Simulation summary

| Formula | Symmetry | System | Method | Remark | Result | experimental value |
|---|---|---|---|---|---|---|
| Fe3CoPd3Ni5 | Pmm2 | - | DFT (r2SCAN) | - | magnetic moment 1.36 μB per atom | - |
| ordered Si2.5Ge0.5N4 | Pm | - | hybrid DFT (HSE06) | - | theoretical band gap 5.48 eV | - |
| Ba8As4OH2 | I4/mmm | uniaxial [001] strain of +1%, laterally clamped | DFT (PBEsol) | - | mean distance to the nearest neighbour 2.817 Å; shortest distance from Ba to its first shell of neighbours 2.505 Å; longest distance from Ba to its first shell of neighbours 3.986 Å | - |
| Nb3Co | Pm-3n | - | PET-OMat-S (machine-learned potential) | - | shear modulus (Hill average) 82.62 GPa; Young's modulus (Hill average) 215.3 GPa; elastic constant C11 372.2 GPa; elastic constant C12 87.05 GPa; elastic constant C44 56.40 GPa; Poisson's ratio (Hill average) 0.303 | - |
| BC8 silicon | - | - | EDIP (force field) | without LO-TO splitting | highest zone-center phonon 557 cm⁻¹ | Si (Fd-3m): highest zone-centre phonon = 520.9 cm⁻¹ (Raman) |
| Ti6NbN7 | R-3m | uniaxial [0001] strain of -2.25%, laterally clamped | DFT (r2SCAN) | - | density of states within about 0.4 eV of the Fermi level 0.406 states/eV per atom | - |
| ordered CdSe0.25Te0.75 | Cm | +1.2% (100) biaxial strain | DFT (r2SCAN) | - | electron effective mass 0.09 electron masses | - |
| ordered Co2Si0.25Ge0.75 | Imm2 | under 4 GPa | DFT (PBEsol) | - | density of states within about 0.4 eV of the Fermi level 1.129 states/eV per atom | - |